In3SeS (P2/m); HISS; density of states within about 0.4 eV of the Fermi level: 0.141 states/eV per atom; energy of mixing from In3Se2 and In3S2 in the R-3m structure: 5.278 meV/atom
CaCdCu4O6 (#25); r²SCAN; mean distance from Cd to its 6 nearest neighbours: 2.350 Å
AlB2-type hafnium diboride (#191), +3% uniaxial strain along [11-20], other dimensions held; MN12-SX; density of states within about 0.2 eV of the Fermi level: 0.086 states/eV per atom
HfZrTiSe6 (#149), at 0.5 GPa; rVV10; volume: 24.5 Å³ per atom
zirconium disilicide (#63), -3% biaxial strain in the (001) plane; GGA-PBEsol; volume: 15.6 Å³ per atom [expt.: unstrained ZrSi2 (Cmcm): volume 16.79 Å³/atom (diffraction)]
Rb2Na2TiSe4 (#21); HSE; calculated band gap: 2.95 eV
La3CuN3 (#123); GGA-PBEsol; energy of formation: -1.19 eV per atom
YAuSe2 (R-3m); r²SCAN; volume: 30.3 Å³ per atom
LiLaTe2 (#166); r²SCAN+D4; energy of formation: -1.60 eV per atom
ordered Mg0.5Zn0.5Se (#115), at 6 GPa; GGA-PBEsol; lowest optical phonon at the zone centre (negative if imaginary): 51.30 cm⁻¹; mean lattice thermal conductivity at 300 K: 6.333 W/(m K); lattice thermal conductivity across the c axis at 300 K: 7.043 W/(m K); lattice thermal conductivity along the c axis at 300 K: 4.915 W/(m K); mean lattice thermal conductivity at 300 K with a single isotope of each element: 6.502 W/(m K)
La3YO8 (#8); GGA-PBEsol; energy of formation: -2.93 eV per atom
Co4ZrTaSi4 (#65), -1.6% biaxial strain in the (001) plane; r²SCAN (remark: without LO-TO splitting); top optical phonon: 579 cm⁻¹